DFT results

Calculations on a sheet of bismuth(III) oxyiodide with DFT-LDA (remark: doubtful: it includes the strain energy of another functional's geometry) yield a formation energy of -1.27 eV atom⁻¹.

Calculations on InAlPSb in P21/m (-1% biaxial strain in the (001) plane) with DFT-LDA yield a D(E) averaged from about 0.2 eV below to about 0.2 eV above EF of 0.341 states/eV per atom.

Calculations on Ba2PtCuSb2 in P-6m2 with MACE-MPA-0 (machine-learned potential) yield a single-crystal elastic constant C44 of 25.36 GPa, a Hill-averaged Poisson ratio of 0.275, a polycrystalline longitudinal elastic wave velocity vl of 3.411 km/s, an isotropic aggregate VS of 1.899 km/s and a Debye temperature from elastic wave velocities of 203.0 K.

With DFT-LDA, we obtain for LaBrClI in P-1 a calculated band gap of 2.63 eV.

With N12-SX, we obtain for SrAgAl3Ga3 in P4mm (remark: doubtful) a D(E) averaged from about 0.2 eV below to about 0.2 eV above EF of 0.195 states/eV per atom.

With revTPSS, we obtain for distrontium silicate in I4/mmm a CBM effective mass of 0.53 m_e.

With GGA-PBEsol, we obtain for zinc metagermanate in R-3c a reciprocal of the direction-averaged inverse hole effective mass of 2.332 m_e.

Calculations on Mo2VSi2 in P4/mbm (+1.2% biaxial strain in the (001) plane) with GGA-PBEsol yield a cell volume per atom of 13.9 A^3/atom.

With WC, we obtain for MnCo2Pt5 in Cmmm a D(E) averaged from about 0.2 eV below to about 0.2 eV above EF of 1.026 states/eV per atom, a spin polarization near EF of -1.25 % and a largest local magnetic moment (spin contribution) of 3.394 Bohr magnetons.

With TASK, we obtain for lanthanum iron oxide in Imma a largest local magnetic moment (spin contribution) of 4.114 Bohr magnetons. When LaFeO3 (Pnma) is measured, the ordered moment is 3.77 μB (powder, for Fe, time-of-flight neutron diffraction).

With HSEsol, we obtain for D019 WCo3 (+2.4% biaxial strain in the (0001) plane) a D(E) averaged from about 0.2 eV below to about 0.2 eV above EF of 0.297 states/eV per atom, a spin polarization near EF of -5.40 % and a largest local magnetic moment (spin contribution) of 1.142 Bohr magnetons.

Calculations on BaScAgSe3 in P21/m with r²SCAN yield a CBM effective mass of 0.55 m_e.

With HSE, we obtain for ordered MgSe0.125Te0.875 in Fmm2 a calculated min. direct gap of 3.146 eV and a reciprocal of the direction-averaged inverse hole effective mass of 0.727 m_e.

With GGA-PBEsol, we obtain for Co2PdFe4 in I4mm (-1.6% biaxial strain in the (110) plane) a cell volume per atom of 11.4 A^3/atom.

Calculations on RaSr2PdO5 in Immm with r2SCAN-L yield a D(E) averaged from about 0.2 eV below to about 0.2 eV above EF of 0.349 states/eV per atom.

With GGA-PBEsol, we obtain for CsRb2MnO4 in I-42m a cell volume per atom of 21.0 A^3/atom.